Be3P2 (space group P42/nmc) by HSEsol -> theoretical E_gap 1.28 eV
monoclinic rubidium lead thorium fluoride Rb2PbThF8 (space group Pm) by HSE06 -> theoretical smallest valence-to-conduction band separation at the same k-point 6.84 eV
rhombohedral Ce-Mn-Cu-Zn compound Ce2Mn2Cu6Zn9 (space group R-3m) by PBE -> largest site-resolved magnetic moment 3.09 Bohr magnetons, magnetization 0.00 T, unsigned degree of spin polarisation at E_F 0.0 %
rhombohedral Li-Cd-Bi compound LiCd4Bi3 (space group R-3m) by r2SCAN -> average volume per atom 29.2 Å³/atom
K2Au2SnS4 (space group Fddd) by HSE06 -> theoretical E_gap 2.93 eV; vs measured: K2Au2SnS4 (triclinic, P-1): band gap 2.75 eV
cubic cesium palladium bromide CsPdBr3 (space group Pm-3m) by r²SCAN+rVV10 -> average volume per atom 28.8 Å³/atom
tetragonal Y-Rh-Al compound YRh2Al2 (space group P4/nmm) by r2SCAN -> average volume per atom 17.7 Å³/atom
Na3InO3 (space group P-1) by PBE -> average volume per atom 15.5 Å³/atom
CsAu3S2 (space group P63/mmc) by HSEsol -> average volume per atom 33.8 Å³/atom; vs measured: CsAu3S2 (P-3m1): volume 28.11 Å³/atom (diffraction)
rhombohedral tin molybdenum oxide Sn2Mo3O8 (space group R3m) by r²SCAN+rVV10 -> theoretical density 5.39 g cm⁻³, cohesive energy E_c 5.58 eV atom⁻¹
La2SeS2 (space group Pnma) by HSE06 -> E_form -2.37 eV atom⁻¹
orthorhombic copper scandium titanium sulfide CuScTiS4 (space group Imma) by PBE -> theoretical density 3.53 g cm⁻³, formation energy ΔE_cp relative to the most competing phases -14 meV atom⁻¹, cohesive energy E_c 4.92 eV atom⁻¹, D(E_F) 0.06 per eV per atom
tetragonal lithium iron telluride LiFeTe2 (space group I-42d) by r2SCAN -> theoretical E_gap 0.80 eV
HfTaNbO7 (space group P1) by r²SCAN+rVV10 -> net spin moment 0.00 μB per atom
orthorhombic AlBN2 (space group Pna21) by HSE06 -> average volume per atom 7.9 Å³/atom
rhombohedral Li-Sn compound Li3Sn (space group R-3m) by PBE -> E_form -0.35 eV atom⁻¹
cubic V-Cr-Rh compound VCrRh6 (space group Fm-3m) by r2SCAN -> bulk modulus B 256 GPa
monoclinic lithium cobalt titanium bromide LiCoTiBr6 (space group C2) by r²SCAN+U (remark: the magnetic order is undecided) -> largest site-resolved magnetic moment 2.67 Bohr magnetons, magnetization 0.00 T, magnetic energy difference ΔE = E_other − E_FM (lowest-energy other order) -3 meV per magnetic atom
orthorhombic barium copper nickel sulfide Ba2Cu2NiS4 (space group Fddd) by r²SCAN+rVV10 (remark: the magnetic order is undecided) -> largest site-resolved magnetic moment 0.64 Bohr magnetons, magnetization 0.07 T, unsigned degree of spin polarisation at E_F 20 %, magnetic energy difference ΔE = E_other − E_FM (lowest-energy other order) 1 meV per magnetic atom
tetragonal lithium strontium osmium oxide Li2SrOs2O7 (space group I4/mmm), element: Os by PBEsol+U+V -> average U value from linear response theory 4.63 eV, mean extended Hubbard parameter V for metal–ligand pairs (linear response) 1.33 eV, d character of the VBM (PBEsol+U+V) 31 %
orthorhombic lead indium selenide PbIn2Se4 (space group Cccm) by r²SCAN+rVV10 -> net spin moment 0.00 μB per atom
monoclinic EuSbO4 (space group P2/c), U: 5, valence: 3 by r²SCAN+U, with Eu³⁺ and U = 5 eV -> electronic band gap from Hubbard-corrected r2SCAN with 4f states included 2.24 eV
ThCr2Si2-type CeNi2As2 by r2SCAN -> average volume per atom 16.7 Å³/atom
Na5LiBi2 (space group P-6m2) by r²SCAN+rVV10 -> E_form -0.51 eV atom⁻¹